First-principles data

rhombohedral RbYIn2I6 in R3 by r2SCAN+rVV10 -> harmonic average of the effective mass of holes over crystal directions 0.886 m_0
hexagonal RbZnP in P-6m2 by optB88-vdW -> harmonic average of the effective mass of holes over crystal directions 0.234 m_0, isotropic shear modulus μ (Hill approximation) 31.83 GPa, polycrystalline Young's modulus (Hill) 78.19 GPa, C11 110.4 GPa, C12 31.92 GPa
monoclinic Zn2CrO4 in C2/c by PBEsol -> harmonic average of the effective mass of holes over crystal directions 1.842 m_0, largest single-site spin moment (m_max) 1.748 μB
Xe in P63/mmc by r2SCAN+D3(BJ) -> harmonic average of the effective mass of holes over crystal directions 1.674 m_0
orthorhombic ScY2Ga2N5 in Imm2 by mTASK -> harmonic average of the effective mass of holes over crystal directions 2.991 m_0
monoclinic KNaThCl6 in Cm by MGGAC -> harmonic average of the effective mass of holes over crystal directions 4.180 m_0
cubic KYHfTiO6 in F-43m, under 8 GPa by mBJ -> harmonic average of the effective mass of holes over crystal directions 1.380 m_0
Sr5N2Se2 in C2/m, at 6 GPa by r²SCAN -> harmonic average of the effective mass of holes over crystal directions 1.011 m_0
hexagonal CuCrS2 in P63/mmc by r²SCAN -> harmonic average of the effective mass of holes over crystal directions 0.995 m_0, largest single-site spin moment (m_max) 2.812 μB; vs experimental value: CuCrS2 (R3m): ordered moment 2.37 μB (for Cr, by neutron diffraction)
triclinic C7H10Se5 in P1 by r2SCAN+rVV10 (remark: doubtful) -> harmonic average of the effective mass of holes over crystal directions 2.035 m_0
SrMoS4 in I41/amd by TASK -> harmonic average of the effective mass of holes over crystal directions 2.213 m_0
rhombohedral NaClF6 in R-3 by PBEsol+D3 -> harmonic average of the effective mass of holes over crystal directions 2.203 m_0